HSE predicts that MnRa2O4 (Fmm2) has a mean atomic volume of 16 A^3/atom.
r²SCAN+U gives VFe3O6 (R-3) a mean atomic volume of 10 A^3/atom.
PBE0 predicts that CsAsF6 (cesium hexafluoroarsenate) (R-3) has a mean atomic volume of 19 A^3/atom.
r²SCAN predicts that NaCu2GeTe4 (I-42m) has a mean atomic volume of 29 A^3/atom.
r²SCAN+rVV10 predicts that KH4Cl5 (P4/nbm) has a mean atomic volume of 23 A^3/atom.
r²SCAN predicts that TaCs3Se6 (P1) has a mean atomic volume of 39 A^3/atom.
r²SCAN+rVV10 predicts that Cd2Ca2P2Te (R-3m) has a mean atomic volume of 25 A^3/atom.
r²SCAN+rVV10 predicts that MnCd2BaTe4 (P3121) has a mean atomic volume of 35 A^3/atom.
r²SCAN+U gives Fe2CsF7 (P4/mbm) a mean atomic volume of 16 A^3/atom.
r²SCAN+rVV10 gives FeBrF (Cm) a mean atomic volume of 19 A^3/atom.
r²SCAN+U predicts that V3P2O7F2 (P-3m1) has a mean atomic volume of 13 A^3/atom.
r²SCAN gives Pb2MgLiCs5 (I-4m2) a mean atomic volume of 62 A^3/atom.
r²SCAN+U predicts that Mn2CrRuO6 (R3) has a mean atomic volume of 10 A^3/atom.
r²SCAN predicts that Fe2LaSi2 (I4/mmm) (treated as non-magnetic) has a mean atomic volume of 16 A^3/atom.
GGA-PBE gives Zr4NaS8 (P-3m1) (treated as non-magnetic) a mean atomic volume of 26 A^3/atom.
r²SCAN+D4 gives P2OSF4 (Cmc21) a mean atomic volume of 18 A^3/atom.
r²SCAN gives RhAu2MgO4 (P2/m) a mean atomic volume of 12 A^3/atom.
GGA-PBE gives Li3Bi (Pm-3n) a mean atomic volume of 19 A^3/atom.
r²SCAN predicts that FeSrNaF6 (P212121) has a mean atomic volume of 14 A^3/atom. Experimentally, it has a volume of 14.51 Å³/atom (diffraction).
r²SCAN gives NiNbS2 (P63mc) a mean atomic volume of 16 A^3/atom.
r²SCAN predicts that HfBaN2 (P4/nmm) has a mean atomic volume of 18 A^3/atom.
r²SCAN gives RhTiP (Pnma) a mean atomic volume of 14 A^3/atom.
GGA-PBE predicts that K2AgBi (I4/mmm) has a mean atomic volume of 44 A^3/atom. In the lab, K2AgBi (C2221) shows a volume of 35.01 Å³/atom (diffraction).
r²SCAN gives Cu2Ge2Te3 (R-3m) a mean atomic volume of 23 A^3/atom.